First-principles data

Calculations on Pd<sub>3</sub>Au<sub>2</sub>Zn (space group Cmmm) with HSE yield a calculated VBM–CBM gap of 0.00 eV.
Calculations on NH<sub>4</sub>MnAs<sub>3</sub>S<sub>6</sub> (space group R3) with HSE yield a calculated VBM–CBM gap of 2.90 eV. Experimentally, NH4MnAs3S6 (R3) has a band gap of 2.08 eV (optical absorption edge).
With HSE, we obtain for K6Si2O7 (space group P21/c) a calculated VBM–CBM gap of 5.25 eV.
Calculations on CaHf<sub>2</sub>WO<sub>8</sub> (space group Cmmm) with HSE yield a calculated VBM–CBM gap of 3.91 eV.
With r²SCAN, we obtain for Ta<sub>2</sub>NbRu (space group P4/mmm) a calculated VBM–CBM gap of 0.00 eV.
With r²SCAN+rVV10, we obtain for GdBiOSe2 (space group P4/nmm) a calculated VBM–CBM gap of 0.86 eV.
With HSE, we obtain for C7H12N4O3S (space group P21) a calculated VBM–CBM gap of 4.22 eV.
With HSE, we obtain for FrY(SeO<sub>4</sub>)<sub>2</sub> (space group P-3) a calculated VBM–CBM gap of 6.20 eV.
Calculations on La<sub>3</sub>Co<sub>2</sub>Sn<sub>7</sub> (space group Cmmm) with r²SCAN yield a calculated VBM–CBM gap of 0.00 eV.
Calculations on C<sub>13</sub>H<sub>13</sub>ClN<sub>4</sub>O (space group P-1) with r²SCAN+rVV10 yield a calculated VBM–CBM gap of 2.80 eV.
Calculations on Cr2NiIr (space group P4/mmm) with r²SCAN yield a calculated VBM–CBM gap of 0.00 eV.
With HSE, we obtain for Tl<sub>2</sub>VI<sub>2</sub>Br<sub>4</sub> (space group Immm) a calculated VBM–CBM gap of 1.16 eV.
With r²SCAN, we obtain for Mn14CoRu (space group Cmmm) a calculated VBM–CBM gap of 0.00 eV.
With HSE, we obtain for Mn<sub>2</sub>ZrF<sub>8</sub> (space group C2/m) a calculated VBM–CBM gap of 5.56 eV.
Calculations on Ca<sub>2</sub>MgWO<sub>6</sub> (space group P2<sub>1</sub>/c) with GW (G0W0@r²SCAN) yield a calculated VBM–CBM gap of 5.49 eV.
With r²SCAN+rVV10, we obtain for C<sub>16</sub>H<sub>16</sub>N<sub>2</sub>OS (space group P-1) a calculated VBM–CBM gap of 2.55 eV.
With HSE, we obtain for Ba<sub>2</sub>Ti<sub>2</sub>O<sub>5</sub> (space group Pmmm) a calculated VBM–CBM gap of 0.00 eV.
With HSE, we obtain for OsBr<sub>2</sub>Cl<sub>8</sub> (space group C2/m) a calculated VBM–CBM gap of 0.39 eV.
With r²SCAN, we obtain for Cs<sub>3</sub>(HPO<sub>4</sub>)(H<sub>2</sub>PO<sub>4</sub>) (space group Cm) a calculated VBM–CBM gap of 5.52 eV.
With HSE, we obtain for (C<sub>8</sub>H<sub>6</sub>O<sub>4</sub>)(C<sub>4</sub>H<sub>4</sub>N<sub>2</sub>) (space group P-1) a calculated VBM–CBM gap of 3.83 eV.
Calculations on NaTiVO<sub>5</sub> (space group C2/c) with HSE yield a calculated VBM–CBM gap of 3.85 eV.
With HSE, we obtain for Sr<sub>2</sub>LaMn<sub>2</sub>O<sub>7</sub> (space group I4mm) a calculated VBM–CBM gap of 0.00 eV.
Calculations on Pb2B5O9Br (space group Pnn2) with r²SCAN yield a calculated VBM–CBM gap of 3.95 eV.
With HSE, we obtain for Sr2MnHfS5 (space group Cmc21) a calculated VBM–CBM gap of 1.94 eV.